First-principles data

tetragonal Ba₂VO₄ (space group I4/mmm, tetragonal); HSE03; calculated band gap Eg: 1.9 eV
C15 NbCr₂ (space group Fd3̄m, cubic); HSEsol; calculated band gap Eg: 0.0 eV
orthorhombic Zn₃S₂Se (space group Imm2, orthorhombic); HISS; calculated band gap Eg: 3.4 eV
B8 magnesium telluride; B1WC; calculated band gap Eg: 1.7 eV; vs experimental value: MgTe (phase not stated): band gap = 3.49 eV
tetragonal Na₂SeI₄ (space group I4/mmm, tetragonal); HSE06; calculated band gap Eg: 2.2 eV
hexagonal ScBr₂I (space group P6₃/mmc, hexagonal), in the unit cell of TlBr₂I; HISS (remark: doubtful: the gap is so narrow that the bands may be crossed or inverted); calculated band gap Eg: 0.1 eV
tetragonal CaCd₄Zn₂ (space group I4/mmm, tetragonal); HISS; calculated band gap Eg: 0.0 eV
cubic Ca₂ScTaO₆ (space group Fm3̄m, cubic); DSH; calculated band gap Eg: 6.1 eV
Ge (space group P43212), +3% biaxial strain in the (001) plane, other dimensions held; r2SCAN; calculated band gap Eg: 0.4 eV
monoclinic ZnCd₅S₄Se₂ (space group Cm, monoclinic); HISS; calculated band gap Eg: 2.4 eV
wurtzite BeS (space group P63mc), +0.75% biaxial strain in the (11-20) plane; SCAN0; calculated band gap Eg: 5.5 eV; vs experimental value: unstrained BeS (F-43m): band gap = 5.5 eV
orthorhombic YTeO (space group Cmce, orthorhombic); HSE06; calculated band gap Eg: 0.0 eV
MnSi2 (space group P6422), on the lattice of VSi2; r2SCAN; calculated band gap Eg: 0.0 eV
Zr2MgAl (space group Cmmm); N12-SX; calculated band gap Eg: 0.0 eV
tetragonal GaPSe₄ (space group P4̄2c, tetragonal); HSE06+D3; calculated band gap Eg: 2.5 eV
rhombohedral Mg₂RuGa₃ (space group R3̄m, rhombohedral), under biaxial strain of -3% in the (0001) plane; MS-PBEl; calculated band gap Eg: 0.0 eV
rhombohedral LaScS₂ (space group R3m, rhombohedral), in the unit cell of LaYS₂; rSCAN; calculated band gap Eg: 0.0 eV
tetragonal BaLaV₂O₅ (space group P4/mmm, tetragonal); PBEsol+U; calculated band gap Eg: 0.0 eV
triclinic GaPOSe₂S (space group P1, triclinic); HSE06; calculated band gap Eg: 3.3 eV
rhombohedral LuMgPO (space group R3̄m, rhombohedral); HSE06; calculated band gap Eg: 2.7 eV
tetragonal magnesium monoxide (MgO) (space group P4₂/mnm, tetragonal), -1.5% [110] uniaxial strain; DD-r2SCANH; calculated band gap Eg: 7.0 eV; vs experimental value: unstrained MgO (rock-salt, Fm-3m): band gap = 7.8 eV (approximate)
orthorhombic MgZn₂O₃ (space group Cmc2₁, orthorhombic); mTASK; calculated band gap Eg: 3.0 eV; vs experimental value: MgZn2O3 (alloy, P63mc): band gap = 3.99 eV (film, optical transmission)
Mg2GeO4 (space group P-3m1); DD-RSH-CAM; calculated band gap Eg: 7.5 eV; vs experimental value: Mg2GeO4 (spinel, Fd-3m): optical gap = 5.1 eV (film, spectroscopic ellipsometry)
cubic Ir₂SnPb₃ (space group Pn3̄m, cubic), shear strain of +4.5% between the [001] and [110] directions; r2SCAN+SOC; calculated band gap Eg: 0.0 eV
kesterite-type Cu₂ZnGeTe₄; optB86b-vdW+U (remark: doubtful: the gap is so narrow that the bands may be crossed or inverted); calculated band gap Eg: 0.1 eV
Na2AlGaS4 (space group I-42m), on the lattice of Na2AlGaSe4; HSE06; calculated band gap Eg: 3.4 eV
monoclinic CaTaNbO₆ (space group Cm, monoclinic); HSE06; calculated band gap Eg: 5.4 eV
CaLa2TiO6 (space group C2/m); r2SCAN; calculated band gap Eg: 3.5 eV
orthorhombic Zr₂NbSb (space group Ama2, orthorhombic); HSE06; calculated band gap Eg: 0.0 eV
Al (space group Fm-3m), +3.38% shear strain between [001] and [110]; PBEsol; calculated band gap Eg: 0.0 eV; vs experimental value: unstrained Al (Fm-3m): band gap = 0 eV (a metal, no gap)
monoclinic indium digermanate (In₂Ge₂O₇) (space group C2/m, monoclinic), pressure: 12 GPa; HSE06; calculated band gap Eg: 4.3 eV; vs experimental value: In2Ge2O7 (C2/m) at ambient pressure: band gap = 4.43 eV
cinnabar (HgS) (space group P3221), +3% biaxial strain in the (0001) plane; PBEsol+D3(BJ); calculated band gap Eg: 1.5 eV; vs experimental value: unstrained HgS (P3121): band gap = 2.1 eV (red form)